According to DFT (PBEsol), spinel germanium nitride has a mean atomic volume of 10.0 Å^3/atom.
At the PBEsol+D3(BJ) level, cubic lanthanum aluminate ((001) biaxial strain, ε = -2%) shows a mean atomic volume of 10.3 Å^3/atom. When unstrained LaAlO3 (Pm-3m) is measured, the volume is 11.08 Å³/atom (diffraction).
At the r2SCAN+D3(BJ) level, KHBr2 in R-3m shows a mean atomic volume of 35.0 Å^3/atom.
At the r2SCAN meta-GGA level, TaW₂Ti₄Cr₂ in C2/m, #12 shows a mean atomic volume of 15.4 Å^3/atom.
At the rVV10 level, CH₃F₂NOS in P1̄, #2 ((100) biaxial strain, ε = +2%) shows a mean atomic volume of 11.4 Å^3/atom.
According to PET-MAD-S 1.6+D3(BJ) (machine-learned potential), C8H16N2O8S2 in P-1 has a mean atomic volume of 8.9 Å^3/atom. When it is measured, the volume is 9.32 Å³/atom (295 K, diffraction).
At the MACE-MPA-0+D3(BJ) (machine-learned potential) level, Ga7AlTe3Se5 in P3m1 shows a mean atomic volume of 26.4 Å^3/atom.
At the r2SCAN meta-GGA level, C4H12I4N2 in P-1 (at 3 GPa) shows a mean atomic volume of 12.7 Å^3/atom. Experiment gives C4H12I4N2 (P-1) at ambient pressure a volume of 14.74 Å³/atom (295 K, diffraction).
According to r2SCAN meta-GGA, Fe₃Ge in Pm3̄m, #221 (+2% uniaxial strain parallel to [001]) (remark: doubtful) has a mean atomic volume of 12.5 Å^3/atom. Experiment gives unstrained Fe3Ge (P63/mmc) a volume of 12.21 Å³/atom (diffraction).
At the r2SCAN meta-GGA level, U2NiZnSn2 in P-6m2 (remark: doubtful) shows a mean atomic volume of 20.2 Å^3/atom.
According to DFT (PBEsol), Mg₃Cu₃As₄ in P4̄3m, #215 has a mean atomic volume of 19.6 Å^3/atom.
According to HSE06 hybrid DFT, BaSr₂Hg₄ in Immm, #71 has a mean atomic volume of 33.9 Å^3/atom.
At the r2SCAN meta-GGA level, ordered SnS₀.₂Se₀.₆Te₀.₂ in I4mm, #107 (under 1.5 GPa pressure) shows a mean atomic volume of 27.3 Å^3/atom.
According to DFT (PBEsol), Au3Cu in Imm2 has a mean atomic volume of 15.8 Å^3/atom. Measurements on Au3Cu (Pm-3m) find a volume of 15.58 Å³/atom (diffraction).
According to BEEF-vdW, IrNiSi in P4/nmm (at 3 GPa) has a mean atomic volume of 12.5 Å^3/atom.
According to r2SCAN meta-GGA, Ru₃Pt₂Ni in C2/m, #12 has a mean atomic volume of 13.7 Å^3/atom.
At the r2SCAN meta-GGA level, Hf₆SnBi₂ in P6̄2m, #189 (ordered, space group P6̄2m, 50% unlike pairs) shows a mean atomic volume of 22.8 Å^3/atom.
At the r2SCAN meta-GGA level, IrCo₅Ag₂ in Amm2, #38 (+0.5% uniaxial strain parallel to [001]) shows a mean atomic volume of 13.1 Å^3/atom.
At the DFT (PBEsol) level, Al₄SiO₈ in C2/m, #12 ((001) biaxial strain, ε = -2.4%) shows a mean atomic volume of 9.3 Å^3/atom.
According to SevenNet-0 (machine-learned potential), YLaAl₄ in F4̄3m, #216 has a mean atomic volume of 21.5 Å^3/atom.
At the LAK level, cinnabar-type mercury telluride shows a mean atomic volume of 38.5 Å^3/atom. Measurements on HgTe (F-43m) find a volume of 33.50 Å³/atom (diffraction).
At the PET-OMat-S (machine-learned potential) level, Rb₃RhO₄ in I4/mmm, #139 shows a mean atomic volume of 20.9 Å^3/atom.
At the DFT (PBEsol) level, Mg5Ag6Cd in Immm shows a mean atomic volume of 17.7 Å^3/atom.
According to PET-MAD-S 1.6 (machine-learned potential), Ag₄CuCl₅ in R3m, #160 ((0001) biaxial strain, ε = +0.8%) has a mean atomic volume of 24.8 Å^3/atom.